Computed values

diamond cubic Si was studied in SevenNet-l3i5 (machine-learned potential), where its V/N equals 20 Å^3/atom. When it is measured, the volume is 20.02 Å³/atom (diffraction). Within DFT-PBE, InAlO3 (space group #161) (-0.5% biaxial strain in the (10-10) plane) is found to have a V/N of 10 Å^3/atom. Within DFT-PBE, NbTiSi4 (space group F222) is found to have a V/N of 14 Å^3/atom. Within GFN1-xTB (tight binding), ordered Sn0.125Si0.375Ge0.5 (space group #115) (+0.8% uniaxial strain along [001]) is found to have a V/N of 24 Å^3/atom.